compound & symmetry & case & experiment & theory & remark & mean atomic volume [A^3/atom] \\
\hline
C6Al2Cl10N2S4 & P-1 & at 1 GPa & C6Al2Cl10N2S4 (P-1) at ambient pressure: volume 22.63 Å³/atom (293 K, diffraction) & MACE-MPA-0+D3(BJ) (machine-learned potential) & doubtful: it relaxed to a cell whose proportions differ from the given one's by over 8% & 21 \\
CuBiW2O8 & #1 & - & volume 13.12 Å³/atom (diffraction) & LDA & - & 13 \\
CoRhBr6 & #148 & - & - & r²SCAN & - & 24 \\
Ga2AlNAs2 & #156 & - & - & PET-OMat-S (machine-learned potential) & - & 19 \\
Mg2PN3 & #36 & +1.2% equibiaxial strain in (100) & unstrained Mg2PN3 (Cmc21): volume 10.87 Å³/atom (diffraction) & MACE-MPA-0 (machine-learned potential) & - & 11 \\
Na2PdBr6 & #148 & - & - & rev-vdW-DF2 & - & 28 \\
Ru5Rh & #12 & +1.2% equibiaxial strain in (001) & - & PBEsol & - & 14 \\
AuNiF6 & #147 & - & - & r²SCAN & - & 13 \\
Cu2ZnSi2 & #12 & +1% equibiaxial strain in (001) & - & MACE-MPA-0 (machine-learned potential) & - & 15 \\
Na3GaI4 & #139 & uniaxial strain ∥ [110]: -1.5% & - & PBEsol & - & 33 \\
C6H6F8O6 & C2/c & at 3 GPa & C6H6F8O6 (C2/c) at ambient pressure: volume 11.06 Å³/atom (293 K, diffraction) & rVV10 & - & 9 \\
Sb3AsS3 & R-3m & -1.5% biaxial strain in the (0001) plane & - & r²SCAN+D3(BJ) & - & 25 \\
hexagonal diamond Si & - & - & Si (Fd-3m): volume 20.02 Å³/atom (298 K, diffraction) & PBEsol & - & 20 \\
Ni3Cu & #59 & - & - & PBEsol & - & 11 \\
Cd3Sn2SeTe4 & #160 & - & - & PET-OMat-S (machine-learned potential) & - & 29 \\
LaPt2Al2 & P4/nmm & - & - & PBEsol & - & 19 \\
Mg2ZrGeN4 & #10 & - & - & PBEsol & - & 11 \\
VGe2 & #139 & - & - & PET-OMat-S (machine-learned potential) & - & 15 \\
B19 MoPt & - & - & - & MS0 & - & 15 \\
RbBe4As3 & P4/mmm & - & - & AM05 & - & 18 \\
Hf2Ti2Ge3 & #12 & - & - & PBEsol & - & 17 \\
Ti12Cu3Ni & #139 & uniaxial strain ∥ [110]: -1% & - & PBEsol & - & 15 \\
MnOsCo6Ga4 & #139 & - & - & PBEsol & - & 11 \\
Cr3NbTi2N6 & #156 & - & - & PBEsol & - & 9 \\